{"formula": "SnSiO4", "sg": "P-421m", "case": "on the lattice of SnGeO4", "xc": "DFT-LDA", "electron effective mass [m0]": 0.23}
{"formula": "cubic Ir2TiZn", "sg": "Fm-3m", "case": "-2.4% (111) biaxial strain", "xc": "DFT-LDA", "lowest ω_opt(Γ) (< 0 if imaginary) [cm-1]": 175.1}
{"formula": "tetragonal Ni2ThP2", "sg": "P4/nmm", "case": "+0.75% (100) biaxial strain", "xc": "GGA-PBEsol", "cell volume per atom [Å³/atom]": 14.8}
{"formula": "Mn2FeNi", "sg": "P4/mmm", "case": "+1% biaxial strain in the (100) plane", "xc": "MEAM (force field)", "cell volume per atom [Å³/atom]": 12.0}
{"formula": "monoclinic Al2ScYN4", "sg": "Cm", "xc": "r²SCAN", "electron effective mass [m0]": 0.40}
{"formula": "trigonal Bi2Mg2Ca", "sg": "P-3m1", "lab value": "hole mass 0.46 m_e (single crystal, density-of-states mass from room-temperature Seebeck and Hall data)", "xc": "GGA-PBEsol", "hole effective mass (harmonic mean over directions) [m0]": 0.093}
{"formula": "tetragonal Au2LiRb", "sg": "P4/mmm", "xc": "GGA-PBEsol", "formation energy [eV per atom]": -0.20}
{"formula": "cubic BiBaO3", "sg": "Pm-3m", "lab value": "BiBaO3 (C2/m): volume 16.35 Å³/atom (diffraction)", "xc": "GGA-PBEsol", "cell volume per atom [Å³/atom]": 16.5}
{"formula": "monoclinic TaLa2AsO8", "sg": "Cm", "case": "-3% (001) biaxial strain", "xc": "GGA-PBEsol", "cell volume per atom [Å³/atom]": 12.4}
{"formula": "TaNbN2", "sg": "P4/mmm", "xc": "GGA-PBE", "lowest ω_opt(Γ) (< 0 if imaginary) [cm-1]": -253.4}
{"formula": "orthorhombic CrTiO4", "sg": "Pmn2_1", "case": "[010], [001] shear strain component = +1.5%", "xc": "HSE", "net magnetic moment μ [μB per atom]": 0.33}
{"formula": "baddeleyite-type TiO2", "sg": "P21/c", "lab value": "TiO2 (P42/mnm): formation enthalpy -943.9 kJ/mol, or -3.261 eV/atom (298 K, CODATA review of thermochemical data)", "xc": "GGA-PBEsol", "formation energy [eV per atom]": -3.11}